Calculated properties

Calculations on the (010) facet of Al2As5Ga2In [Cm] (8.2 Å thick layer) with HSE06@PBE yield a CBM depth below vacuum of 3.73 eV.
Measurements on Bi2GeTe4 (R-3m) find a band gap of 0.23 eV. With rev-vdW-DF2, we obtain for Bi2GeTe4 [R3m] a calculated bandgap energy of 0.32 eV.
Calculations on a sheet of Hf4TiS10 [C2/m] (2 layers) with PBE+D3(BJ) yield a CBM depth below vacuum of 5.58 eV.
With rVV10, we obtain for Pt4Te7S [P3m1] an average DOS within approximately ±0.4 eV of the Fermi level of 0.415 states/eV per atom and a mixing energy relative to PtS2 and PtTe2 in the P-3m1 structure of 24.33 meV atom⁻¹.
Calculations on the (0001) facet of O3Pr2 [P-3m1] (5.9 Å thick layer) with DFT-HSE06 yield a magnetization M of 0.80 μB per atom.
Calculations on neutral V_Si in stishovite (O2Si) [P42/mnm] (Si-rich case, periodic cell with 24 atoms) with WC (remark: doubtful: it includes the strain energy of another functional's geometry) yield an E_form of 14.11 eV.
With rev-vdW-DF2, we obtain for neutral V_Ge in GeSb2Se2Te2 [R3m] (28-atom host supercell) (remark: doubtful) a total spin moment ms of the cell of 0.287 Bohr magnetons and a largest atomic spin magnetic moment of 0.032 Bohr magnetons.
Calculations on the (100) facet of Ir3Li [Imm2] (8.0 Å thick layer) with DFT-PBEsol yield an average nearest-neighbour interatomic distance of 2.540 Å, a distance between the top and bottom atomic planes of the slab of 7.178 Å and a separation of the closest pair of atoms of 2.446 Å.
As measured, GaS (3-layer polytype, R-3m) has a band gap of 2.55 eV (film, room-temperature photoluminescence). Calculations on a 2D sheet of GaS [R-3m] (layer number N = 1) with HSE06@PBE yield a calculated minimum vertical band gap of 3.575 eV.
With DFT-PBEsol, we obtain for neutral H_i in cubic O3W (32-atom host supercell) a total spin moment ms of the cell of 0.967 Bohr magnetons.
With rVV10, we obtain for the (010) facet of CaHfSi2 [Amm2] (6.0 Å thick layer) a density of states at the Fermi level of 0.845 states/eV per atom.
Calculations on the (11-20) facet of CoPtSi4 [R-3m] (7.8 Å thick layer) with DFT-PBE yield a calculated bandgap energy of 0.00 eV.
Calculations on a neutral O interstitial in WTaTe4 [P-6m2] (24-atom cell) with r2SCAN+rVV10 yield an average DOS within approximately ±0.4 eV of the Fermi level of 0.393 states/eV per atom.
With MACE-MPA-0 (machine-learned potential), we obtain for Cr2Ti2HfZrN6 [C2] a B0 of 220 GPa.
Calculations on neutral H_i in Ga4S2SeTe [P3m1] (vs. pure elements, 32 atoms/cell) with DFT (LDA) yield an E_form of 1.56 eV.
With PET-OMat-S (machine-learned potential), we obtain for CoNi4 [C2/m] a B0 of 198 GPa.
Calculations on the (100) facet of CaGeHNi [P4/nmm] (7.9 Å thick layer) with DFT-PBEsol yield a specific surface energy of 1.06 J/m2.
Calculations on the (110) facet of Ge2HfSi2Ti [F222] (10.9 Å thick layer) with DFT-r2SCAN yield an average DOS within approximately ±0.2 eV of the Fermi level of 0.438 states/eV per atom.
With DFT-PBE, we obtain for neutral V_C (next to 5 Hf and 1 Ti) in C2Hf3N2Ti [P4mm] (vs. pure elements, 32 atoms/cell) an E_form of 1.78 eV.
With PET-OMat-S (machine-learned potential), we obtain for the (010) facet of monoclinic Ga2Se3 (11.7 Å thick layer) a specific surface energy of 0.28 J/m2.
With DFT-r2SCAN, we obtain for neutral V_Ta (3-fold site) in C5Ta8 [R-3m] (26-atom host supercell) an average DOS within approximately ±0.4 eV of the Fermi level of 0.405 states/eV per atom.
With DFT-PBE, we obtain for the (11-20) facet of WC-type NTa (5.9 Å thick layer) an average DOS within approximately ±0.2 eV of the Fermi level of 0.565 states/eV per atom.
Calculations on N substituting for O (site 1 of 4) in GeSiO4 [P21] (1 in 16) with DFT-PBEsol yield a lattice constant a of 5.039 Å, a length of lattice vector b of 5.040 Å, a c-axis length of 7.004 Å, an average nearest-neighbor distance at the 2-coordinate dopant site of 1.773 Å and a change in cell volume per atom of 0.610 %.
Calculations on As_Se (site 3 of 3) in Hf2Se3Te [P3m1] (substitution level 1/12) with PBE+D3(BJ) yield an average DOS within approximately ±0.4 eV of the Fermi level of 0.226 states/eV per atom.